Q: What does MS-B86bl give for C4H7BrINTe2 [Cc, No. 9] (6 GPa)?
A: The mean electron mass is 1.56 electron masses.

Q: What does GGA-PBEsol give for CaGeTe2 [P4/mmm, No. 123] (remark: without LO-TO splitting)?
A: The top optical phonon is 201 cm⁻¹.

Q: What does rigid-ion Morse (force field) give for NiAs-type BaO [P6_3/mmc, No. 194] (under biaxial strain of -2.4% in the (11-20) plane, other dimensions fixed)?
A: The energy relative to the unstrained cell is 10.89 meV/atom and the mean in-plane stress, positive in tension is -3.656 GPa.

Q: What does r2SCAN+rVV10 give for Ba2Sr4N3H3 [C2/m, No. 12] ((010)-plane biaxial strain: +1.5%)?
A: The energy relative to the unstrained cell is 2.282 meV/atom and the mean in-plane stress, positive in tension is 1.179 GPa.

Q: What does RPA@r2SCAN give for Ti2CN [C2/m]?
A: The energy of formation is -1.38 eV per atom.

Task: estimate the r²SCAN result for CClN [Pmmn, No. 59] (4.5 GPa).
Answer: mean electron mass 0.75 electron masses

Task: estimate the LDA result for Mg4Ta2O9 (magnesium tantalum oxide) [P321, No. 150].
Answer: hole mass (harmonic mean over directions) 1.542 m_e

Task: estimate the GGA-PBEsol result for NaInHfF6 (sodium indium hafnium fluoride) [P312, No. 149].
Answer: elastic constant C33 21.94 GPa, elastic constant C44 8.46 GPa, Poisson's ratio (Hill average) 0.351, longitudinal speed of sound in a polycrystal 2.766 km/s, transverse speed of sound in a polycrystal 1.325 km/s and elastic Debye temperature 168.4 K

Q: What does PBEsol+D3(BJ) give for CS2 [Pnma] (remark: without LO-TO splitting)?
A: The top optical phonon is 1535 cm⁻¹.
In experiments on CS2 (Cmce), the highest zone-centre phonon is 1530 cm⁻¹ (ATR infrared).

Task: estimate the r²SCAN result for CuC2N3 [Pnma, No. 62].
Answer: lattice constant a 15.33 Å, lattice constant b 3.488 Å, lattice constant c 6.099 Å, density 2.640 g/cm³, mean distance to the nearest neighbour 1.296 Å and shortest distance from C to its first shell of neighbours 1.172 Å

Task: estimate the GGA-PBEsol result for BaCdCu4O6 [Pmm2].
Answer: energy of formation -1.02 eV per atom

Task: estimate the r²SCAN result for KAg2AuS2 (potassium silver gold sulfide) [C2/c, No. 15].
Answer: hole mass (harmonic mean over directions) 0.536 m_e

Q: What does MACE-MPA-0 (machine-learned potential) give for intermetallic LaZn4 [Cmcm, No. 63] (+1.8% shear deformation between [001] and [100])?
A: The energy relative to the unstrained cell is 0.781 meV/atom and the shear stress is 0.694 GPa.

Q: What does r²SCAN give for Ca2TiSnPN3 [Pm, No. 6] ((001)-plane biaxial strain: +2.4%)?
A: The calculated smallest direct gap is 0.524 eV.

Task: estimate the GGA-PBEsol result for Zr4N3 [Cmmm] (-2.4% biaxial strain in the (001) plane).
Answer: density of states within about 0.2 eV of the Fermi level 0.362 states/eV per atom, energy relative to the unstrained cell 21.34 meV/atom and mean in-plane stress, positive in tension -10.83 GPa

Q: What does BEEF-vdW give for ZrScB4 (zirconium scandium boride) [P6/mmm, No. 191]?
A: The density of states within about 0.2 eV of the Fermi level is 0.244 states/eV per atom.